With SevenNet-0 (machine-learned potential), we obtain for Mg1 O4 Si1 Zn1 (Imma, no. 74) a volume of 10.1 Å3/atom. Calculations on sodium zinc tin sulfide (Na2ZnSnS4) (I-42m, no. 121) with DFT (PBEsol) yield a volume of 24.5 Å3/atom. Calculations on Ga2AlTe4 (I-42m) with r2SCAN-L (remark: doubtful: it relaxed to a cell whose proportions differ from the given one's by over 8%) yield a volume of 32.5 Å3/atom. With PET-MAD-S 1.6 (machine-learned potential), we obtain for silver zinc titanium selenide (Ag2ZnTiSe4) (C2, no. 5) a volume of 25.1 Å3/atom. Calculations on Ba2CuSi2O7 (P-421m) with r2SCAN+D4 yield a volume of 15.1 Å3/atom. Experimentally, it has a volume of 15.19 Å³/atom (diffraction). Calculations on As10 P2 Ru4 Y1 (P1, no. 1) with DFT (PBEsol) yield a volume of 17.5 Å3/atom. Calculations on Bi2 O2 Te1 (I4/mmm, no. 139) with DFT (PBEsol) yield a volume of 19.9 Å3/atom. Calculations on Ta3Mo5 (Im-3m) with r2SCAN+SOC yield a volume of 16.4 Å3/atom. Calculations on CoAgAl2 (Cmme) with MACE-MPA-0 (machine-learned potential) yield a volume of 14.1 Å3/atom. Calculations on gadolinium telluride (Gd2Te3) (Pnma, no. 62) with DFT (PBEsol) yield a volume of 29.6 Å3/atom. With r2SCAN+D3(BJ)-ATM, we obtain for CsRhSe2 (P-3m1) a volume of 25.5 Å3/atom. With MACE-MPA-0 (machine-learned potential), we obtain for MoRh2Cu intermetallic (I4/mmm, no. 139) a volume of 13.9 Å3/atom. Calculations on Y2CoIr2Rh intermetallic (C2/m, no. 12) with MACE-MPA-0 (machine-learned potential) yield a volume of 17.6 Å3/atom. Calculations on BaHBr2 (P2/m) with DFT (PBEsol) yield a volume of 27.6 Å3/atom. Calculations on Rh2AgSn2 intermetallic (P4/mbm, no. 127) with DFT (PBEsol) yield a volume of 17.3 Å3/atom. Calculations on Ni6Co4CuAl (Imm2) with MACE-MPA-0 (machine-learned potential) yield a volume of 11.2 Å3/atom.